## monoclinic La₃Y₃P₂As₄ [C2]
r2SCAN meta-GGA results
a-axis length: 7.314 angstrom
b-axis length: 12.66 angstrom
lattice parameter c: 7.313 angstrom
mass density: 5.440 g/cm³
mean nearest-neighbour distance: 2.940 angstrom
interaxial angle β in the conventional cell: 109.5 deg

## monoclinic Sn₃Ge₂Si₇ [Cm], -1.2% uniaxial deformation along [001]
r2SCAN meta-GGA results
a-axis length: 13.43 angstrom
b-axis length: 4.061 angstrom
lattice parameter c: 11.42 angstrom
mass density: 4.095 g/cm³
mean nearest-neighbour distance: 2.428 angstrom
smallest first-neighbour distance of tin: 2.534 angstrom

## trigonal SnPt₄S₇Se₃ [P3m1]
r2SCAN+rVV10 results
a-axis length: 3.625 angstrom
lattice parameter c: 26.74 angstrom
mass density: 7.425 g/cm³
mean nearest-neighbour distance: 2.458 angstrom

## cubic Rb₂MnCl₆ [Fm3̄m], parallel (FM) spin order
DFT (PBEsol) results
a-axis length: 9.783 angstrom
mass density: 3.111 g/cm³
mean nearest-neighbour distance: 2.528 angstrom
experiment: Rb2MnCl6 (Fm-3m): a = 9.838 Å (diffraction)